In the lab, bulk SiP (Cmc21) shows a band gap of 1.71 eV. Calculations on an atomically thin sheet of orthorhombic silicon phosphide (space group Cmc2<sub>1</sub>, #36) (layer count 1) with HSE06 yield a computed band gap of 2.65 eV. Calculations on monoclinic Sn<sub>2</sub>BiSb<sub>3</sub>Te<sub>8</sub> (space group Pm, #6) with r2SCAN yield a computed band gap of 0.00 eV. When bulk TiGe2 (Fddd) is measured, the band gap is 0 eV (metallic, no gap). Calculations on C54 titanium digermanide(001) surface (space group Fddd, #70) (film thickness 13.2 Å) with PBE yield a computed band gap of 0.00 eV. With LDA, we obtain for hexagonal AgBiBa<sub>6</sub>N<sub>2</sub> (space group P-6m2, #187) a computed band gap of 0.00 eV. Measurements on In2O3 (Ia-3) find a band gap of 2.6 eV. With PBEsol, we obtain for monoclinic indium(III) oxide (space group C2/c, #15) a computed band gap of 1.21 eV. With optB86b-vdW, we obtain for MoSeTe (space group R3m) a computed band gap of 0.69 eV. With PBE, we obtain for trigonal zinc silicon nitride (space group P3m1, #156) a computed band gap of 0.61 eV. Measurements on bulk HfSiO4 (amorphous) find a band gap of 6.0 eV. With PBE, we obtain for orthorhombic hafnium silicate(010) surface (space group Cmmm, #65) (film thickness 9.8 Å) a computed band gap of 1.20 eV. Calculations on a sheet of PbBrI (space group P3m1) (1 layer) with HSE06@PBE yield a computed band gap of 3.48 eV. Measurements on bulk YTaO4 (phase not stated) find an optical gap of 5.2 eV (luminescence excitation spectrum). With PBE, we obtain for monoclinic yttrium tantalate(010) surface (space group P2<sub>1</sub>/c, #14) (film thickness 4.9 Å) a computed band gap of 4.34 eV. With GW (G0W0 from PBE), we obtain for rhombohedral Ga<sub>2</sub>AlInO<sub>6</sub> (space group R3, #146) a computed band gap of 4.03 eV. When bulk AlN (phase not stated) is measured, the band gap is 6.2 eV (extrapolated to 0 K, Varshni fit). With MS2, we obtain for layered hexagonal aluminum nitride(10-10) surface (film thickness 17.2 Å) a computed band gap of 2.12 eV. In experiments on ZrTiO4 (alloy, Pbcn), the band gap is 3.65 eV (diffuse reflectance at room temperature). With PBEsol, we obtain for tetragonal zirconium titanate (space group I-4m2, #119) a computed band gap of 2.23 eV. In the lab, SbI3 (R-3) shows a band gap of 2.3 eV. With HSE06@PBE, we obtain for rhombohedral antimony triiodide (space group R-3, #148) a computed band gap of 2.58 eV. With BLYP, we obtain for rhombohedral Na<sub>2</sub>TaNbO<sub>6</sub> (space group R3, #146) a computed band gap of 2.85 eV. With PBE, we obtain for an atomically thin sheet of As<sub>4</sub>SeS<sub>5</sub> a computed band gap of 2.15 eV.